| formula | space group | case | functional | remark | result | measured |
|---|---|---|---|---|---|---|
| SnHgSeTe | - | nanosheet, +0.75% equibiaxial in-plane strain | DFT-LDA | doubtful | conduction band minimum below the vacuum level 4.57 eV | - |
| HfNb4C2N3 | R3m | -1.6% biaxial strain in the (0001) plane | r2SCAN+rVV10 | - | N(E) within ~0.2 eV of E_F 0.297 states/eV per atom | - |
| K2YAgBr6 | Fm-3m, no. 225 | - | DFT (PBE) | - | cell volume per atom 35.7 Å3/atom | - |
| Ta2Si4C3Ge3 | P3m1, no. 156 | - | rev-vdW-DF2 | - | N(E) within ~0.4 eV of E_F 0.337 states/eV per atom | - |
| SnWSe4 | P2/m, no. 10 | - | rev-vdW-DF2 | - | a 5.803 Å; lattice parameter b 3.585 Å; lattice parameter c 6.924 Å; theoretical density 7.139 g/cm^3; mean distance to the closest neighbouring atom 2.581 Å; lattice angle β of the conventional cell 93.09 ° | - |
| SnPt2S2Te3Se | - | nanosheet | DFT (PBEsol) | doubtful | conduction band minimum below the vacuum level 4.17 eV | - |
| ErS | Fm-3m | +1.2% uniaxial strain along [001] | DFT (PBE) | not the ground state | N(E) within ~0.2 eV of E_F 3.631 states/eV per atom; average Fermi velocity 0.602 10⁵ m/s; spin polarization near E_F -94.28 %; maximum site-projected spin moment 2.299 Bohr magnetons; elastic strain energy 1.589 meV atom⁻¹; uniaxial tensile stress (negative in compression) 2.013 GPa | - |
| Si4GeSn3 | R3m, no. 160 | (0001) plane strained biaxially by +1.6%, remaining dimensions unchanged | r2SCAN meta-GGA | - | calculated band gap E_g 0.00 eV | - |
| LaY3Al8 | I-42d, no. 122 | - | PET-OMat-S (machine-learned potential) | - | polycrystalline shear modulus in the Voigt-Reuss-Hill approximation 55.18 GPa; aggregate Young's modulus Y (VRH) 131.9 GPa; largest normal-mode wavenumber at the simulation cell's Brillouin-zone center 365.2 1/cm; ΔE relative to the P-4m2 configuration -0.275 meV atom⁻¹; ν_H 0.195; v_L (polycrystal) 5.957 km/s | - |
| Mn2CdZn | P4/mmm, no. 123 | - | DFT (PBE) | doubtful | cell volume per atom 15.4 Å3/atom | - |
| Ge | R-3 | at 8 GPa | rSCAN | - | N(E) within ~0.2 eV of E_F 0.066 states/eV per atom; enthalpy relative to the diamond phase 81.42 meV atom⁻¹ | - |
| PtPd2Ni3Si3 | Amm2, no. 38 | (010) biaxial strain, ε = -1.6% | DFT (PBE) | - | N(E) within ~0.2 eV of E_F 0.246 states/eV per atom; elastic strain energy 4.399 meV atom⁻¹; mean in-plane stress (negative in compression) -3.673 GPa | - |
| In2ScAlN4 | Cm, no. 8 | - | DFT-LDA | doubtful | hole effective mass (harmonic mean over directions) 0.499 m_0 | - |
| CrMnP2S6 | C2 | - | DFT-LDA | - | maximum site-projected spin moment 3.753 Bohr magnetons | - |
| cubic PbZrO3 | Pm-3m | - | DFT (PBE) | doubtful | hole effective mass (harmonic mean over directions) 1.674 m_0 | - |
| Li2BiNbO6 | Amm2, no. 38 | - | B3LYP | - | calculated lowest direct bandgap 2.164 eV | - |
| trigonal Te | P3121 | - | optB88-vdW | - | elastic modulus C44 33.80 GPa; ν_H 0.243; v_L (polycrystal) 2.865 km/s; S-wave velocity of the polycrystalline material 1.669 km/s; Debye temperature from elastic constants 169.0 K | C44 31 GPa, Poisson's ratio 0.33 (hexagonal), longitudinal speed of sound 2610 m/s, transverse speed of sound 1.41 km/s (polycrystal, 98% dense, ultrasonic pulse-echo), Debye temperature 153 K (low-temperature value) |
| WC-type niobium nitride | P-6m2, no. 187 | - | r2SCAN meta-GGA | - | N(E) within ~0.2 eV of E_F 0.084 states/eV per atom | - |
| anatase (titanium dioxide) | - | - | DFT-LDA | without LO-TO splitting | ω_max(Γ) 641 1/cm | highest zone-centre phonon 639 cm⁻¹ (anatase, powder, Raman) |
| TaSbCl | P3m1, no. 156 | at p = 8 GPa | DFT (PBEsol) | - | N(E) within ~0.2 eV of E_F 0.429 states/eV per atom; average Fermi velocity 5.558 10⁵ m/s | - |
| NiFeSe2 | P-4m2 | - | DFT-LDA | not the ground state | N(E) within ~0.2 eV of E_F 0.971 states/eV per atom; average Fermi velocity 2.514 10⁵ m/s; spin polarization near E_F 30.58 %; maximum site-projected spin moment 0.623 Bohr magnetons | - |
| SnSi3 | Fmm2, no. 42 | (010) biaxial strain, ε = -0.75% | DFT (PBEsol) | - | softest optical mode frequency at q = 0 (negative if unstable) 84.96 1/cm | - |
| SrZn2Ge2 | I4/mmm, no. 139 | uniaxial strain ∥ [100]: +2% | DFT (PBE) | - | N(E) within ~0.2 eV of E_F 0.223 states/eV per atom | - |
| CoPtNi2 | Pmmm | - | DFT (PBEsol) | - | N(E) within ~0.2 eV of E_F 1.226 states/eV per atom; average Fermi velocity 2.597 10⁵ m/s; spin polarization near E_F -65.94 %; maximum site-projected spin moment 1.794 Bohr magnetons; Drude plasma energy ħω_p averaged over directions 5.862 eV; directionally averaged resistivity–mean free path product 6.492 10⁻¹⁶ Ω m² | - |